| Compound | Symmetry | System | experiment | Method | Calculated band gap [eV] |
|---|---|---|---|---|---|
| Fe3Ga | - | (10-10) surface slab, about 13 Å thick, with Ni for the outermost Fe | - | HSEsol | 0.0 |
| tetragonal Cu3Ti2 | #139 | - | - | LDA | 0.0 |
| rhombohedral AsOYZn (11-20) surface | #166 | 5.9 Å film | bulk AsOYZn (P4/nmm): band gap = 1.9 eV (optical) | HISS | 2.0 |
| hexagonal PbSe | #194 | - | PbSe (phase not stated): band gap = 0.27 eV (300 K, at L point) | HSE06 | 0.5 |
| rhombohedral Rh3VY2 | #166 | - | - | optPBE-vdW | 0.0 |
| BCr | - | (100) surface slab, about 9 Å thick, with W for the outermost Cr | - | HSE06 | 0.0 |
| SnZrS3 | Pnma | (010) surface, 3.7 Å film | bulk SnZrS3 (Pnma): band gap = 1.21 eV (powder, optical measurement) | LDA | 1.9 |
| Mg2CdZn2Se5 | Imm2 | (100) surface, 4.1 Å film | - | HSE06 | 3.5 |
| monoclinic CoCuS2Y4 | #6 | - | - | WC | 0.0 |
| tetragonal HfPd4Zn5 (101) surface | #123 | 12.1 Å film | - | r2SCAN+SOC | 0.0 |
| cubic Cs2I6Mn | #225 | - | - | MS0 | 0.4 |
| B3 BeSe | - | - | band gap = 4.2 eV | PBEsol | 2.5 |
| Pt3Au2Cu2 | P-1 | - | - | HSE06 | 0.0 |
| orthorhombic Mg2Pd3Pt (010) surface | #65 | 6.1 Å film | - | r²SCAN | 0.0 |
| orthorhombic Al3F18GdLa2 | #71 | - | - | HISS | 10.4 |
| cubic AuMgPtSc (110) surface | #216 | 6.9 Å film | - | HSE06 | 0.0 |